crystal, symmetry, system, functional, remark, result, experimental value
tetragonal ZnScBi, "P4/nmm, no. 129", -, HSE06, -, N(E) within ~0.2 eV of E_F 0.252 states/eV per atom, -
trigonal SrCoAlO6, "P-31c, no. 163", on the lattice of SrCoGaO6, PBEsol, doubtful: two programs disagree under PBEsol, net magnetic moment μ 0.05 μB/atom, -
monoclinic Hf2N2O, "C2/m, no. 12", -2% biaxial strain in the (001) plane, r²SCAN, -, volume per atom 11.4 A^3/atom, -
monoclinic zirconium germanate (ZrGeO4), "Cm, no. 8", on the lattice of TiGeO4, PBEsol+U, -, electron effective mass m* 0.63 m0, -
Nb5W2, I4/mmm, -, PET-OMat-S (machine-learned potential), -, formation energy -0.01 eV per atom, -
monoclinic K2Te5, "C2/m, no. 12", -, MACE-MPA-0 (machine-learned potential), without LO-TO splitting, top zone-centre optical mode 137 cm-1, -
triclinic C5H6N2O5, "P-1, no. 2", +1.2% biaxial strain in the (001) plane, r²SCAN+rVV10, -, volume per atom 8.9 A^3/atom, "unstrained C5H6N2O5 (P-1): volume 9.51 Å³/atom (298 K, diffraction)"
W2CrSe4Te2, P3m1, at 4 GPa, HSE06, -, calculated direct band gap 1.299 eV, -
AgNbO3, C2/m, -, PBEsol, -, E_onset (α = 10 μm⁻¹) 2.673 eV; reflectivity at 589 nm 21.94 %; real refractive index (589 nm) 2.762; absorption index k at 589 nm 0.015; real refractive index (193 nm) 2.043; absorption index k at 193 nm 1.066, -
Ti2RuNi2Ag5, P4/mmm, -, PBEsol, -, shear sound speed (polycrystalline) 2.346 km s⁻¹; θ_D^el 319.2 K, -
orthorhombic Sc3Sb2Se, "Immm, no. 71", -, r²SCAN, -, volume per atom 23.8 A^3/atom, -
trigonal LiGeBiSe3, "P3m1, no. 156", -, LDA, -, formation energy -0.56 eV per atom, -
trigonal Mo2CrTaN4, "P-3m1, no. 164", -, r²SCAN, -, N(E) within ~0.2 eV of E_F 0.446 states/eV per atom; G_VRH 223.9 GPa; aggregate Young's modulus Y (VRH) 556.4 GPa; stiffness matrix element C11 621.2 GPa; stiffness matrix element C12 221.2 GPa; stiffness matrix element C13 196.5 GPa, -
Ruddlesden-Popper Sr2MoO4, -, +3.6% shear strain between [110] and [001], LDA, -, N(E) within ~0.2 eV of E_F 0.366 states/eV per atom, -
elpasolite Cs2NaTbCl6, -, -, PBEsol, -, calculated E_gap 0.35 eV, "Cs2NaTbCl6 (Fm-3m): optical gap 5.08 eV (nanostructure, UV-vis absorption)"
C52H32N6, P-1, -, PBEsol+D3(BJ), -, calculated E_gap 1.35 eV, -
BaSiAs2O8, C2/m, -, BEEF-vdW, doubtful, directionally averaged hole effective mass (harmonic mean) 2.354 m0, -
hexagonal TaAg3Al2, "P6_3/mmc, no. 194", -, PET-OMAD-S (machine-learned potential), without LO-TO splitting, top zone-centre optical mode 313 cm-1, -
monoclinic Ag4PdCu3, "C2/m, no. 12", -, PBEsol, -, formation energy 0.06 eV per atom, -
tetragonal Co2ZrSi2, "I4/mmm, no. 139", -, r²SCAN, -, formation energy -0.76 eV per atom, -
monoclinic aluminium niobate, "C2/m, no. 12", -0.8% uniaxial strain along [010], PET-OMat-S (machine-learned potential), -, strain energy 0.696 meV atom⁻¹; tension-positive uniaxial stress -2.201 GPa, -
triclinic C7H8O2S, "P-1, no. 2", -, rVV10, doubtful, directionally averaged hole effective mass (harmonic mean) 4.480 m0, -
ZrNbS4, P2/m, -, GFN1-xTB (tight binding), doubtful: it relaxed to a cell whose proportions differ from the given one's by over 8%, frequency of the lowest Γ-point optical mode (negative values denote imaginary frequencies) 26.23 cm-1, -
cubic In3S4, "P-43m, no. 215", -, HSE12s, -, N(E) within ~0.2 eV of E_F 0.302 states/eV per atom; structural energy difference relative to the Fd-3m form 45.96 meV atom⁻¹, -